First-principles data

According to DFT (r2SCAN), the (100) surface of rutile-type RuO2 (4.5 Å film) (remark: doubtful: it includes the strain energy of another functional's geometry) has a surface energy of 1.8 J m-2. At the DFT (r2SCAN) level, neutral calcium on the platinum site in CaRuPtSi2 (I-4m2) (25-atom cell, from the pure elements) shows an E_f of 4.9 eV. According to DFT (PBEsol), the (110) surface of Co4Pt4Ni (I4/mmm) (11.2 Å film) has a magnetic moment of 1.1 μB per atom. At the DFT (LDA) level, CsAgTeS3 (P21/c) (remark: doubtful: it includes the strain energy of another functional's geometry) shows a ΔE_f of -0.5 eV/atom. At the MVS level, gadolinium at the molybdenum position in α-MoO3 (Pnma) (25% Gd) shows a total magnetic moment per cell of 6 μB and a maximum local spin moment of 6.760 μB. According to BEEF-vdW, platinum at the iridium position in La2Ir2Ni (C2/m) (1 in 12) (remark: doubtful: it includes the strain energy of another functional's geometry) has an energy of substitution of -0.7 eV. According to DFT (PBEsol), nitrogen at the sulfur position (site 2 of 2) in Zn3S2Se (P-4m2) (1 in 16) has an energy of substitution of 3.1 eV. At the DFT (r2SCAN) level, gallium at the zinc position in ZnSnSi2O7 (C2/c) (1 in 4) shows a total magnetic moment per cell of 1 μB and a maximum local spin moment of 0.219 μB. According to DFT (r2SCAN), MnCo3Fe6Ni6 (I4mm) has a D_calc of 8.426 g/cm3, an average distance from each atom to its closest neighbor of 2.470 Å, a lattice parameter a of 4.979 Å, a lattice constant c of 14.61 Å, an average bond length from Mn to its 12 closest atoms of 2.553 Å and an average bond length from Co to its 12 closest atoms of 2.511 Å. At the r²SCAN+rVV10+SOC level, Ru5PdGa6 (Immm) shows an electronic density of states near the Fermi level (within about 0.4 eV) of 0.607 states/eV per atom. According to DFT (PBEsol), KMgAgSe2 (P2/c) has an average bond length from Ag to its 2 closest atoms of 2.449 Å. At the DFT (r2SCAN) level, gallium at the zinc position (site 1 of 2) in ZnAs2 (P21/c) (1 in 16) shows a lattice parameter a of 9.243 Å, a b-axis length of 7.683 Å, a lattice constant c of 8.083 Å, an average distance from the dopant site to its 4 nearest neighbors of 2.468 Å and a volume change per atom of 0.379 %. At the hybrid DFT (HSE06) level, Nb2VMo (F-43m) shows an electronic density of states near the Fermi level (within about 0.4 eV) of 0.961 states/eV per atom. According to AM05, Cs2OsCl6 (Fm-3m) has a magnetic moment of 0.2 μB per atom. According to PET-OMAD-S (machine-learned potential), As2Se3 (Pnma) has a volume of 24 Å³ per atom. In experiments on As2Se3 (P21/c), the volume is 25.62 Å³/atom (diffraction). At the r²SCAN+rVV10 level, a free-standing 2D crystal of Tl2ReBr6 (C2/m) (2 layers) (remark: not the ground state) shows a cleavage energy E_cl of 0.2 J m-2.